Q: What does PET-OMat-S (machine-learned potential) give for Ag2MgHgAs2S6 (P1)?
A: The incompressibility is 27 GPa.

Task: estimate the DFT-PBEsol result for ordered KTa0.5Nb0.5O3 (R3m).
Answer: mean atomic volume 12.7 Å^3/atom

Q: What does DFT-PBE give for Cr2 F1 H1 (P-4m2) (at 6 GPa) (remark: not the ground state)?
A: The lattice parameter along the a axis is 2.669 Å, the c lattice constant is 5.326 Å, the density ρ is 5.427 g/cm^3, the average nearest-neighbor distance is 1.784 Å, the shortest Cr–neighbor distance in the first coordination shell is 1.669 Å and the maximum first-shell bond length around chromium is 1.669 Å.

Task: estimate the RPBE result for a sheet of ZrMo2O8.
Answer: VBM depth below vacuum 8.52 eV

Task: estimate the DFT-PBE result for NaCuF2 (P4/mmm).
Answer: incompressibility 62 GPa

Task: estimate the WC result for Eu3 Fe1 O1 (Pm-3m) (remark: doubtful).
Answer: electronic density of states near the Fermi level (within about 0.2 eV) 1.551 states/eV per atom and spin polarization around the Fermi energy -45.50 %

Task: estimate the DFT-PBEsol result for ordered Ba0.5Sr0.5HfO3 (P4/mmm) (+2% biaxial strain in the (100) plane).
Answer: mean atomic volume 14.5 Å^3/atom

Task: estimate the PW91 result for Ir1 Mn3 (P63/mmc) (+2.4% biaxial strain in the (10-10) plane).
Answer: electronic density of states near the Fermi level (within about 0.2 eV) 1.156 states/eV per atom, elastic strain energy 21.59 meV atom⁻¹ and average in-plane stress (σxx + σyy)/2 (tensile > 0) 12.05 GPa

Task: estimate the SevenNet-l3i5 (machine-learned potential) result for InHgO (P4/mmm) (remark: doubtful: it relaxed to a cell whose proportions differ from the given one's by over 8%).
Answer: elastic stiffness constant C44 10.47 GPa

Task: estimate the MACE-MPA-0+D3(BJ) (machine-learned potential) result for Hf1 O6 Sn1 Sr2 (P4/m) (+2% biaxial strain in the (001) plane).
Answer: elastic strain energy 9.405 meV atom⁻¹ and average in-plane stress (σxx + σyy)/2 (tensile > 0) 5.390 GPa

Q: What does MACE-MPA-0 (machine-learned potential) give for ordered Hf0.5Ti0.5Se2 (P-4m2)?
A: The formation energy from the elements is -0.86 eV per atom.

Q: What does PET-MAD-S 1.6 (machine-learned potential) give for CsTlHBr (P4mm)?
A: The min. optical phonon freq. at Γ (imag. as negative) is -25.62 cm-1.

Q: What does DFT-PBEsol give for Hg1 Te3 Zn2 (P3m1)?
A: The formation energy from the elements is -0.28 eV per atom.

Q: What does DFT-PBEsol give for Nb1 O4 V1 (Cmmm)?
A: The electronic density of states near the Fermi level (within about 0.2 eV) is 0.564 states/eV per atom, the spin polarization around the Fermi energy is 82.64 % and the highest spin magnetic moment among all atomic sites is 1.483 μ_B.

Task: estimate the HSE06@PBE result for a nanosheet of potassium iodide.
Answer: computed band gap Eg 4.96 eV

Task: estimate the DFT-PBEsol result for B4 Nb1 Ti3 (Pm) (-1.2% biaxial strain in the (010) plane).
Answer: electronic density of states near the Fermi level (within about 0.2 eV) 0.459 states/eV per atom

Task: estimate the DFT-r2SCAN result for B2 ScCd.
Answer: electronic density of states near the Fermi level (within about 0.2 eV) 0.827 states/eV per atom, mean Fermi speed 4.171 10⁵ m/s, Hill-averaged shear modulus GH 37.09 GPa, polycrystalline Young's modulus (Hill) 95.32 GPa, elastic stiffness constant C11 95.67 GPa and elastic stiffness constant C12 63.03 GPa

Experimentally, unstrained Ir3 Pa1 (Pm-3m) has a volume of 16.57 Å³/atom (diffraction).
Task: estimate the DFT-r2SCAN result for Ir3 Pa1 (Pm-3m) (+1.2% biaxial strain in the (001) plane).
Answer: mean atomic volume 17.0 Å^3/atom

Task: estimate the DFT-PBEsol result for Al2NP (P3m1) (+1.5% biaxial strain in the (0001) plane).
Answer: elastic strain energy 4.553 meV atom⁻¹ and average in-plane stress (σxx + σyy)/2 (tensile > 0) 3.266 GPa

Task: estimate the DFT-PBEsol result for Ba2PbTiO6 (Pmm2) (-3.6% uniaxial strain along [100], other dimensions held).
Answer: elastic strain energy 16.03 meV atom⁻¹ and uniaxial stress (tension positive) -9.493 GPa

Q: What does PW91 give for Bi2 Fe1 Mn1 O6 (P4/mmm) (at 16 GPa)?
A: The magnetization M is 0.63 Bohr magnetons per atom.

Task: estimate the WC result for BaVSe3 (P63/mmc) (spins ferromagnetic).
Answer: magnetization M 0.18 Bohr magnetons per atom

Task: estimate the DFT-r2SCAN result for HfZr2SiO8 (Amm2).
Answer: conduction-band effective mass 0.86 m_0

In experiments on Hf0.5Ti0.5O2 (orthorhombic, Pbcn), the optical gap is 3.42 eV (film, annealed, indirect allowed transition, XPS Hf:Ti 0.38:0.62, optical absorption).
Q: What does GW (G0W0@PBEsol) give for ordered Hf0.5Ti0.5O2 (Pc)?
A: The computed band gap Eg is 4.65 eV.